Simulation summary

Task: estimate the DFT (PBE) result for MnFe4Co2 (space group Fmm2) (-0.8% biaxial strain in the (001) plane).
Answer: cell parameter a 2.794 Å, b-axis length 3.994 Å, c 28.26 Å, volumetric mass density 8.345 g/cm³, mean nearest-neighbour distance 2.437 Å and shortest Fe–neighbor distance in the first coordination shell 2.437 Å

Task: estimate the PBE+U result for RbMn3F12 (space group I4/m).
Answer: cell parameter a 7.333 Å and c 7.462 Å

Q: What does DFT (PBEsol) give for SnGe3Te4 (space group No. 166) (under biaxial strain of +1.6% in the (10-10) plane)?
A: The cell parameter a is 4.219 Å, the c is 42.36 Å, the volumetric mass density is 6.377 g/cm³, the mean nearest-neighbour distance is 2.991 Å, the shortest Ge–neighbor distance in the first coordination shell is 2.969 Å and the longest Ge–X distance (X = first-shell neighbor) is 2.992 Å.

Task: estimate the DFT (PBEsol) result for NaLiFe2F6 (space group No. 38) (+1% uniaxial deformation along [100]).
Answer: cell parameter a 7.474 Å, b-axis length 2.825 Å, c 10.14 Å, volumetric mass density 3.964 g/cm³, mean nearest-neighbour distance 2.075 Å and shortest F–neighbor distance in the first coordination shell 2.028 Å

Task: estimate the r2SCAN meta-GGA result for ZrTaNb2N4 (space group Pmm2) (-3% biaxial strain in the (001) plane).
Answer: cell parameter a 2.922 Å, b-axis length 5.403 Å, c 5.331 Å, volumetric mass density 10.14 g/cm³, mean nearest-neighbour distance 2.176 Å and shortest Ta–neighbor distance in the first coordination shell 2.184 Å

Task: estimate the DFT (PBEsol) result for VW4Ge3Si7 (space group No. 8) (under biaxial strain of -3.6% in the (100) plane).
Answer: cell parameter a 20.14 Å, b-axis length 4.389 Å, c 4.400 Å, volumetric mass density 10.31 g/cm³, mean nearest-neighbour distance 2.529 Å and shortest W–neighbor distance in the first coordination shell 2.531 Å

Q: What does DFT (PBE) give for Ga3Al2N5 (space group No. 119) (+1% uniaxial deformation along [001])?
A: The cell parameter a is 3.167 Å, the c is 22.62 Å, the volumetric mass density is 4.876 g/cm³, the mean nearest-neighbour distance is 1.939 Å, the shortest N–neighbor distance in the first coordination shell is 1.912 Å and the longest N–X distance (X = first-shell neighbor) is 1.971 Å.

Task: estimate the DFT-LDA result for In2GaP3 (space group No. 44) (-0.75% uniaxial deformation along [100]).
Answer: cell parameter a 3.981 Å, b-axis length 12.06 Å, c 5.721 Å, volumetric mass density 4.744 g/cm³, mean nearest-neighbour distance 2.399 Å and shortest P–neighbor distance in the first coordination shell 2.336 Å

Q: What does DFT (PBEsol) give for SrPbTi2O6 (space group No. 121) (under biaxial strain of +0.5% in the (001) plane)?
A: The cell parameter a is 5.545 Å, the c is 7.810 Å, the volumetric mass density is 6.729 g/cm³, the mean nearest-neighbour distance is 2.101 Å, the shortest Sr–neighbor distance in the first coordination shell is 2.668 Å and the longest Sr–X distance (X = first-shell neighbor) is 2.869 Å.

Q: What does DFT (PBEsol) give for CoCu3 (space group No. 65)?
A: The cell parameter a is 5.053 Å, the b-axis length is 7.193 Å, the c is 2.452 Å, the volumetric mass density is 9.300 g/cm³, the mean nearest-neighbour distance is 2.452 Å and the shortest Cu–neighbor distance in the first coordination shell is 2.452 Å.

Q: What does PBE+D3(BJ) give for Pd3P2S8 (palladium thiophosphate) (space group No. 164) (under biaxial strain of -1% in the (0001) plane)?
A: The cell parameter a is 6.722 Å, the c is 7.312 Å, the volumetric mass density is 3.701 g/cm³, the mean nearest-neighbour distance is 2.111 Å, the shortest P–neighbor distance in the first coordination shell is 1.915 Å and the longest P–X distance (X = first-shell neighbor) is 2.124 Å.
In experiments on unstrained Pd3P2S8 (trigonal, P-3m1), a = 6.836, c = 7.239 Å (single crystal).

Task: estimate the DFT (PBE) result for TiNb5N6 (space group No. 65).
Answer: cell parameter a 4.369 Å, b-axis length 13.17 Å, c 4.403 Å, volumetric mass density 7.821 g/cm³ and mean nearest-neighbour distance 2.168 Å

Q: What does DFT (PBE) give for ReMoO5 (space group No. 9) (under biaxial strain of -2% in the (100) plane)?
A: The cell parameter a is 12.90 Å, the b-axis length is 4.770 Å, the c is 5.348 Å, the volumetric mass density is 7.457 g/cm³, the mean nearest-neighbour distance is 1.887 Å and the shortest Re–neighbor distance in the first coordination shell is 1.851 Å.

Task: estimate the DFT (PBE) result for GaB5N5P (space group No. 156) (under biaxial strain of +1.2% in the (0001) plane).
Answer: cell parameter a 2.813 Å, c 13.94 Å, volumetric mass density 3.908 g/cm³, mean nearest-neighbour distance 1.628 Å, shortest P–neighbor distance in the first coordination shell 1.822 Å and longest P–X distance (X = first-shell neighbor) 1.970 Å

Task: estimate the DFT (PBEsol) result for RuNiSi4 (space group No. 166).
Answer: cell parameter a 3.860 Å, c 19.38 Å, volumetric mass density 5.421 g/cm³ and mean nearest-neighbour distance 2.351 Å

Q: What does DFT (PBEsol) give for Ca2ZrTiO6 (space group No. 123)?
A: The cell parameter a is 5.603 Å, the c is 3.994 Å, the volumetric mass density is 4.175 g/cm³, the mean nearest-neighbour distance is 2.120 Å and the shortest interatomic distance involving Ti is 1.922 Å.

Task: estimate the DFT (PBE) result for CsCdF2I (space group No. 47) (under biaxial strain of +0.5% in the (001) plane).
Answer: cell parameter a 4.114 Å, b-axis length 4.455 Å, c 15.22 Å, volumetric mass density 4.883 g/cm³, mean nearest-neighbour distance 2.667 Å and shortest F–neighbor distance in the first coordination shell 2.285 Å

Q: What does PBE+D3(BJ) give for SnHf2MoS8 (space group No. 156) (pressure: 8 GPa)?
A: The cell parameter a is 3.426 Å, the c is 21.23 Å, the volumetric mass density is 6.373 g/cm³, the mean nearest-neighbour distance is 2.476 Å, the shortest Sn–neighbor distance in the first coordination shell is 2.499 Å and the longest Sn–X distance (X = first-shell neighbor) is 2.505 Å.

Task: estimate the DFT (PBE) result for Pb2STe (space group No. 123).
Answer: cell parameter a 4.470 Å, c 6.328 Å, volumetric mass density 7.538 g/cm³ and mean nearest-neighbour distance 3.161 Å

Q: What does r2SCAN meta-GGA give for Mg2Zn3O5 (space group Cm) (+2.4% biaxial strain in the (001) plane)?
A: The cell parameter a is 10.93 Å, the b-axis length is 3.310 Å, the c is 7.873 Å, the volumetric mass density is 4.497 g/cm³, the mean nearest-neighbour distance is 1.977 Å and the shortest O–neighbor distance in the first coordination shell is 1.967 Å.

Task: estimate the DFT (PBE) result for L11 CoPt (space group No. 166).
Answer: cell parameter a 2.701 Å, c 12.93 Å, volumetric mass density 15.49 g/cm³, mean nearest-neighbour distance 2.660 Å and shortest interatomic distance involving Pt 2.660 Å
Experimentally, CoPt (phase not stated) has a density of 15.7 g/cm³ (X-ray density).

Task: estimate the r2SCAN meta-GGA result for TaVO5 (space group No. 11).
Answer: cell parameter a 3.916 Å, b-axis length 3.722 Å, c 12.40 Å, volumetric mass density 5.731 g/cm³, mean nearest-neighbour distance 1.796 Å and conventional unit cell angle β 90.09 degrees

Q: What does DFT (PBEsol) give for HfZr2NbO8 (space group No. 25) (+1.5% uniaxial deformation along [100])?
A: The cell parameter a is 3.615 Å, the b-axis length is 3.533 Å, the c is 10.20 Å, the volumetric mass density is 7.416 g/cm³, the mean nearest-neighbour distance is 2.059 Å and the shortest Hf–neighbor distance in the first coordination shell is 2.051 Å.

Q: What does PBE+U give for iron metagermanate clinopyroxene (space group No. 15)?
A: The cell parameter a is 9.924 Å, the b-axis length is 9.305 Å, the c is 5.281 Å and the conventional unit cell angle β is 101.9 degrees.
When FeGeO3 (C2/c) is measured, a = 9.787, b = 9.132, c = 5.195 Å (powder, X-ray diffraction, on the paper's own axes).

Q: What does DFT (PBEsol) give for Na2Cd3Te4 (space group No. 215)?
A: The cell parameter a is 6.708 Å, the volumetric mass density is 4.917 g/cm³, the mean nearest-neighbour distance is 2.893 Å, the shortest Na–neighbor distance in the first coordination shell is 2.884 Å and the longest Na–X distance (X = first-shell neighbor) is 2.926 Å.

Q: What does rev-vdW-DF2 give for FeSe (space group P4/nmm) (-1% biaxial strain in the (001) plane) (remark: doubtful)?
A: The cell parameter a is 3.606 Å, the c is 5.525 Å, the volumetric mass density is 6.232 g/cm³, the mean nearest-neighbour distance is 2.298 Å, the shortest Se–neighbor distance in the first coordination shell is 2.298 Å and the longest Se–X distance (X = first-shell neighbor) is 2.298 Å.
In experiments on unstrained FeSe (P4/nmm), the density is 6.7 g/cm³ (300 K). In experiments on unstrained FeSe (tP4, P4/nmm), a = 3.78 Å.

Task: estimate the DFT (PBEsol) result for T2-MgAl2C2 (space group No. 164) (under biaxial strain of +2.4% in the (0001) plane).
Answer: cell parameter a 3.457 Å, c 5.712 Å, volumetric mass density 2.873 g/cm³, mean nearest-neighbour distance 2.142 Å, shortest Mg–neighbor distance in the first coordination shell 2.526 Å and longest Mg–X distance (X = first-shell neighbor) 2.826 Å
In experiments on unstrained MgAl2C2 (P-3m1), a = 3.377, c = 5.807 Å (single crystal, single-crystal X-ray diffraction).

Q: What does DFT (PBEsol) give for MnCo7 (space group No. 123) (under biaxial strain of +2% in the (001) plane)?
A: The cell parameter a is 5.713 Å, the c is 2.660 Å, the volumetric mass density is 8.941 g/cm³, the mean nearest-neighbour distance is 2.416 Å, the shortest Co–neighbor distance in the first coordination shell is 2.413 Å and the longest Co–X distance (X = first-shell neighbor) is 2.424 Å.

Q: What does DFT (PBEsol) give for IrCuAl2 (space group No. 67) (under biaxial strain of +1.2% in the (010) plane)?
A: The cell parameter a is 5.127 Å, the b-axis length is 7.990 Å, the c is 5.263 Å, the volumetric mass density is 9.541 g/cm³, the mean nearest-neighbour distance is 2.550 Å and the shortest Ir–neighbor distance in the first coordination shell is 2.559 Å.
Experiment gives IrCuAl2 (Cmme) a = 5.065 Å (X-ray powder diffraction, on the paper's own axes).

Q: What does DFT (PBEsol) give for In3GaAl2N6 (space group No. 156) (under biaxial strain of -1.2% in the (11-20) plane)?
A: The cell parameter a is 3.303 Å, the c is 16.19 Å, the volumetric mass density is 5.928 g/cm³, the mean nearest-neighbour distance is 1.966 Å, the shortest Ga–neighbor distance in the first coordination shell is 1.911 Å and the longest Ga–X distance (X = first-shell neighbor) is 2.009 Å.

Q: What does PBE+U give for Li3Mn2GaO6 (space group No. 12)?
A: The cell parameter a is 14.06 Å, the b-axis length is 2.867 Å, the c is 5.803 Å and the conventional unit cell angle β is 101.8 degrees.

Q: What does DFT (PBEsol) give for Bi2MoO6 (space group Cmce) (at 4 GPa)?
A: The cell parameter a is 5.314 Å, the b-axis length is 16.09 Å, the c is 5.375 Å, the volumetric mass density is 8.817 g/cm³, the mean nearest-neighbour distance is 2.048 Å and the shortest Mo–neighbor distance in the first coordination shell is 1.867 Å.
In experiments on Bi2MoO6 (γ'') at ambient pressure, the density is 7.85 g/cm³ (X-ray density, X-ray diffraction).